Computed values

Ti4Mo3 in Cm, +2% biaxial strain in the (010) plane by PET-MAD-S 1.6 (machine-learned potential) → volume per atom 16.8 Å^3/atom
RhSn2 in Fddd by GGA-PBEsol → volume per atom 19.7 Å^3/atom [experiment: RhSn2 (I4/mcm): volume 19.25 Å³/atom (diffraction)]
C1 Pb1 Y3 in Pm-3m, #221, -0.8% isotropic strain within the (110) plane by HSE → density of states N(E) averaged over approximately E_F ± 0.2 eV 0.373 states/eV per atom
As1 Bi3 Ga4 in R3m, #160 by optB88-vdW (remark: doubtful: it includes the strain energy of another functional's geometry) → formation energy -0.03 eV atom⁻¹
ordered Ta3Te1.5S0.5 in Amm2, #38, 4 GPa by r2SCAN+D3(BJ) → calculated energy gap 0.00 eV
C15 ZrCo2, +1.5% (001) biaxial strain, out-of-plane dimension fixed by GGA-PBEsol → softest optical mode frequency at q = 0 (negative if unstable) 102.0 cm-1
Fe1 Mn1 Nb1 in Imma, #74, under uniaxial strain of +2% in the [100] direction by r²SCAN → unit-cell parameter a 4.765 Å, b 4.838 Å, c 6.646 Å, mass density 8.830 g cm⁻³, ⟨d_NN⟩ 2.499 Å, minimum distance from Mn to its nearest neighbors 2.376 Å
Cd8S5SeTe2 in P2/m by MACE-MPA-0 (machine-learned potential) → B_0 57 GPa
C18H8N4O2 in P21/c, #14 by r2SCAN+D3(BJ) (remark: doubtful: two programs disagree under rVV10) → unit-cell parameter a 3.767 Å [experiment: a = 3.893 Å (single crystal, 296 K, single-crystal X-ray diffraction, on the paper's own axes)]
Bi1 Cu2 O2 Se2 Y1 in Cmm2, #35, 15 GPa by N12 → calculated energy gap 1.50 eV
ordered Ga0.4Al0.6P in Cm, #8, under uniaxial strain of +1.5% in the [100] direction by GGA-PBEsol → volume per atom 20.5 Å^3/atom
As1 C2 Ga1 Mn4 in P-6m2, #187 by r²SCAN → net magnetic moment μ 1.17 μB/atom
Bi1 Sc1 Se3 in P-1, #2, lattice parameters set to ScBiS3 values by GGA-PBEsol → hole effective mass m_h* harmonically averaged over directions 0.379 mₑ
Ag1 Cu1 Ga3 Ni3 in Pmm2, #25, +0.75% isotropic strain within the (100) plane by r²SCAN → density of states N(E) averaged over approximately E_F ± 0.2 eV 0.470 states/eV per atom, strain energy 0.839 meV/atom, mean in-plane stress (negative in compression) 1.437 GPa
SrNiH6 in R-3m by GGA-PBEsol → S-wave velocity of the polycrystalline material 2.697 km s⁻¹, Debye temperature from elastic constants 429.1 K
Ni1 Si1 Zr2 in Amm2, #38 by PET-MAD-S 1.6 (machine-learned potential) → volume per atom 17.6 Å^3/atom
At1 Tl1 in Fm-3m, #225 by HSE → B_0 14 GPa
FePt in R-3m by rMS-RPBEl → volume per atom 13.8 Å^3/atom [experiment: FePt (P4/mmm): volume 13.70 Å³/atom (diffraction)]
Bi2 Ir2 O7 in Fd-3m, #227, under uniaxial strain of -0.8% in the [111] direction by GGA-PBEsol → density of states N(E) averaged over approximately E_F ± 0.4 eV 0.339 states/eV per atom, strain energy 0.664 meV/atom, stress along the uniaxial loading direction (positive for tension) -1.904 GPa
C14 TaCo2 in P63/mmc, -1% biaxial strain in the (0001) plane by PET-OMat-S (machine-learned potential) → strain energy 3.409 meV/atom, mean in-plane stress (negative in compression) -4.410 GPa
O8 Pb5 Si1 in P-1, #2 by r2SCAN+rVV10 → volume per atom 15.4 Å^3/atom
K2NiF4-type Ca2SiO4 in I4/mmm by HSE → calculated energy gap 6.15 eV
La4 O7 Pd1 in C2/m, #12, -4.5% uniaxial deformation along [100], cell otherwise fixed by GGA-PBEsol → CBM effective mass 0.46 mₑ
Au2 Cd1 Ge1 Se2 Te2 in Fmm2, #42 by SCAN (remark: doubtful: it includes the strain energy of another functional's geometry) → formation energy -0.16 eV atom⁻¹
Pt7Cu in Fm-3m by EAM (force field) → volume per atom 14.5 Å^3/atom [experiment: volume 14.77 Å³/atom (diffraction)]
Au1 Co2 In3 Ni4 in Pm, #6, -0.75% isotropic strain within the (001) plane by HSE (remark: doubtful) → volume per atom 16.1 Å^3/atom
F3 Ga4 P3 in Cm, #8 by SevenNet-0 (machine-learned potential) (remark: without LO-TO splitting) → highest optical phonon frequency at Γ 433 cm-1
Br2 I4 In2 Ti1 in C2/m, #12, lattice parameters set to In2ZrBr2I4 values by r²SCAN → calculated energy gap 0.96 eV
C10H4Br2N4S4 in P21/c, #14 by DFT-LDA → hole effective mass m_h* harmonically averaged over directions 1.080 mₑ
ordered VSi0.5Ge0.5 in Fm-3m, #225, 12 GPa by optB88-vdW → density of states N(E) averaged over approximately E_F ± 0.2 eV 1.089 states/eV per atom, average band velocity magnitude at E_F 3.120 10⁵ m/s
Br1 C1 N1 in R3m, #160 by HSE06+D3 → calculated energy gap 6.69 eV
C2 N2 Ta1 W3 in Cm, #8 by GGA-PBEsol → formation energy -0.59 eV atom⁻¹